According to DFT (PBE), the (11-20) surface of PbCdSSe (space group P3m1) (4.1 Å film) has a valence band maximum below the vacuum level of 5.26 eV.
At the DFT (PBEsol) level, the (010) surface of NbMn (space group Cmmm) (8.9 Å film) shows an E_surf of 2.24 J/m2.
According to PET-OMAD-S (machine-learned potential), a (110) slab of B3 magnesium oxide (11.2 Å thick) has an E_surf of 1.44 J/m2. When MgO (Fm-3m) is measured, the mean surface energy is 1 J/m² (298 K).
According to DFT (PBEsol), C at the N position (next to 2 Hf and 4 Ti) in ordered Hf0.5Ti0.5N (space group P4/mmm) (sublattice concentration 1/16) has a unit cell dimension a of 3.096 Å, a c-axis lattice parameter of 4.375 Å, a mean distance between the dopant and its 6 nearest neighbours of 2.161 Å and a volume change per atom of 0.386 %.
According to DFT-LDA, ordered Ga0.25Al0.75Sb (space group Pm) has a Hill shear modulus of 32.09 GPa, an aggregate Young's modulus Y (VRH) of 80.92 GPa, a Hill-averaged Poisson ratio of 0.261, a calculated Vickers hardness (empirical relation) of 4.845 GPa, a speed of sound (longitudinal, polycrystalline) of 4.599 km s⁻¹ and a polycrystalline transverse sound velocity of 2.616 km s⁻¹.
According to PBE0@PBE, a (0001) slab of beta-silicon nitride (4.4 Å thick) has a calculated direct gap Eg,dir of 3.576 eV. In experiments on bulk Si3N4 (Fd-3m), the band gap is 5.05 eV.
According to DFT (PBEsol), P at the C position in C1 O1 Ti2 (space group R-3m) (sublattice concentration 1/7) has a unit cell dimension a of 3.056 Å, a c-axis lattice parameter of 15.12 Å, a mean distance between the dopant and its 6 nearest neighbours of 2.301 Å and a volume change per atom of 4.226 %.
At the HSEsol level, I1 Ni2 Pr2 (space group P6_3/mmc) shows a calculated band-gap energy of 0.00 eV.
According to DFT-LDA, a neutral Te vacancy (next to 2 Bi and 1 Sb) in a sheet of Bi1 Sb1 Se1 Te2 (20 atoms/cell) (remark: doubtful) has a valence band maximum below the vacuum level of 4.96 eV.
At the r2SCAN+rVV10 level, titanium monosilicide (space group Cmmm) shows a N(E) within ~0.2 eV of EF of 0.511 states/eV per atom.
According to DFT (PBE), the (11-20) surface of TiTaC2 (space group R-3m) (7.7 Å film) (remark: doubtful: it includes the strain energy of another functional's geometry) has an E_surf of 3.64 J/m2.
At the PBE+D3(BJ) level, LiAlI4 (space group P-4m2) shows a calculated band-gap energy of 0.17 eV.
According to DFT (PBEsol), a (11-20) slab of C4 Ti3 W1 (space group R-3m) (7.6 Å thick) has an E_surf of 3.62 J/m2.
At the DFT (PBEsol) level, Ge1 O3 Ti1 (space group R-3) shows an average volume per atom of 14.0 Å^3/atom.
According to vdW-DF-cx, a (100) slab of Pb1 Pd2 Y2 (space group P4/mbm) (3.9 Å thick) has an E_surf of 1.55 J/m2.
According to MACE-MPA-0+D3(BJ) (machine-learned potential), indium nitride has an average volume per atom of 15.8 Å^3/atom. As measured, it has a volume of 15.39 Å³/atom (diffraction).
According to DFT-LDA, SnSSe (space group P3m1) has an average volume per atom of 23.2 Å^3/atom.
At the MACE-MPA-0+D3(BJ) (machine-learned potential) level, HfZrS4 (space group P2/m) shows an average volume per atom of 21.8 Å^3/atom.
According to PET-OMAD-S (machine-learned potential), a (110) slab of tetragonal silicon disulfide (14.0 Å thick) has an E_surf of 0.67 J/m2.
According to r2SCAN+D3(BJ), a (001) slab of orthorhombic cadmium metastannate (8.3 Å thick) has an electron affinity χ of 5.80 eV.
According to DFT-LDA, B at the C position (next to 4 V and 2 W) in C2 V1 W1 (space group Pmm2) (x_B = 25%) has a N(E) within ~0.4 eV of EF of 0.783 states/eV per atom, a total spin magnetic moment of the cell of 0.002 Bohr magnetons and a largest on-site spin moment of 0.001 Bohr magnetons.
According to r2SCAN meta-GGA, As2 Bi1 Cs3 F18 (space group P-3) has a volumetric mass density of 4.372 g/cc, a mean nearest-neighbour (NN) spacing of 1.988 Å, a unit cell dimension a of 7.775 Å, a c-axis lattice parameter of 7.978 Å, an average bond length from As to its 6 closest atoms of 1.748 Å and an average bond length from Bi to its 6 closest atoms of 2.011 Å.
At the DFT (PBE) level, ordered Mg0.5Hg0.5S (space group R3m) shows a unit cell dimension a of 4.146 Å and a c-axis lattice parameter of 20.10 Å.
At the MACE-MPA-0+D3(BJ) (machine-learned potential) level, CaAl2Ga2O7 (space group P-1) shows a polycrystalline transverse sound velocity of 3.302 km s⁻¹ and an elastic Debye temperature θD of 467.2 K.